Computed values

[TM] Ca4Ga6O13 (I-43m): average electron effective mass = 0.40 m₀
[DFT-r2SCAN] AgAlSe2 (R-3m): theoretical density = 5.245 g cm⁻³, nearest-neighbor distance averaged over all atoms = 2.492 Å, lattice constant a = 3.737 Å, c-axis length = 23.00 Å, average distance from the Se site to its 4 nearest neighbors = 2.531 Å; vs lab value: AgAlSe2 (chalcopyrite, I-42d): density = 5.07 g/cm³ (X-ray)
[optPBE-vdW] BeZnTe2 (P3m1, #156): stiffness matrix element C13 = 22.13 GPa, stiffness matrix element C33 = 108.3 GPa, stiffness matrix element C44 = 23.30 GPa, Poisson's ratio from the Hill-averaged bulk and shear moduli = 0.258, isotropic aggregate V_P = 4.042 km s⁻¹, isotropic aggregate V_S = 2.308 km s⁻¹
[BEEF-vdW] ordered Ga0.25Al0.5In0.25As0.5P0.25Sb0.25 (Pm, #6) (remark: doubtful: the gap is so narrow that the bands may be crossed or inverted): calculated VBM–CBM gap = 0.04 eV
[r²SCAN+SOC] TiTa3Si2 (Fmm2, #42): average volume per atom = 15.8 Å³/atom
[DFT-PBEsol] Cu2MgSiS2Te2 (Fmm2, #42) (remark: doubtful): direction-averaged optical dielectric constant = 9.169, direction-averaged n(0) = 3.028
[PBEsol+DMFT] Sc3RuPt2 (P4/mmm, #123): maximum dynamically screened moment of a d shell in the paramagnetic state = 0.034 μ_B, largest unscreened (instantaneous) d-shell local moment = 1.433 μ_B, ratio of the quasiparticle effective mass to the band mass = 1.015
[DFT-HSE06] BaTiS3 (R-3c, #167): calculated lowest direct band-gap energy E_dir = 0.711 eV; vs lab value: BaTiS3 (hexagonal room-temperature phase, P63cm): band gap = 0.3 eV (300 K, scanning tunnelling spectroscopy)
[DFT-HSE06] Fe3N2 (I4/mmm, #139), +1.5% axial strain along [100] at fixed cross-section (remark: not the ground state): calculated VBM–CBM gap = 0.00 eV
[HISS] In2AlNP2 (I-4m2, #119): calculated lowest direct band-gap energy E_dir = 1.202 eV, hole effective mass (harmonic mean over directions) = 0.293 m₀
[DD-r²SCANH] Bi7SbSe12 (Pm): calculated VBM–CBM gap = 1.44 eV
[DFT-PBEsol] NaAg3ZrSe4 (P-43m, #215), +2% (111) biaxial strain (remark: without LO-TO splitting): top zone-centre optical mode = 273 cm⁻¹
[GW (G₀W₀@r²SCAN)] ordered Cd0.25Zn0.75S (P-4m2, #115): calculated VBM–CBM gap = 3.05 eV; vs lab value: Cd0.25Zn0.75S (alloy, P63mc): band gap = 3.2 eV (film, optical absorption)
[PBEsol+SOC] Ti6Zn4AlCd (C2/m, #12) (remark: doubtful): magnetic moment = 0.09 μ_B/atom
[DFT-PBEsol] Mg2Rh2Ge (C2/m, #12): calculated VBM–CBM gap = 0.00 eV
[DFT-PBEsol] Ba3Sc2ZrO9 (P-3m1, #164), +4.5% (11-20) biaxial strain, out-of-plane dimension fixed (remark: doubtful: two programs disagree under PBEsol): E_strained − E_unstrained = 50.90 meV atom⁻¹
[DFT-HSE06] K2MnCl4Br2 (I4/mmm, #139), +2.4% (001) biaxial strain: magnetic moment = 0.33 μ_B/atom
[DFT-r2SCAN] BaMg7O8 (P-6m2, #187) (remark: doubtful: the cell and its end members may not have kept one structure): BaO–MgO mixing energy (P63/mmc endmembers as reference) = 263.6 meV atom⁻¹
[DFT-HSE06] Sr2ZnO3 (Imm2, #44): calculated VBM–CBM gap = 2.79 eV
[DFT-HSE06] Sc2AlN3 (I4/mmm, #139), +1% (001) biaxial strain: ε_zz (z normal to the (001) plane) = -0.656 %
[DFT-HSE06] ordered In0.5Ga0.5P0.25As0.75 (Pmm2, #25): lowest Γ-point phonon frequency excluding acoustic modes (imaginary reported as negative) = 55.11 cm⁻¹
[r²SCAN+rVV10] kesterite Cu2ZnGeS4, +2% (100) biaxial strain: average volume per atom = 18.6 Å³/atom
[DFT-r2SCAN] Pt4Hg (R-3m, #166): formation energy = 0.07 eV atom⁻¹
[vdW-DF3-opt2] CaCdAl8O14 (C2, #5), uniaxially strained by -0.75% along [010]: average volume per atom = 12.5 Å³/atom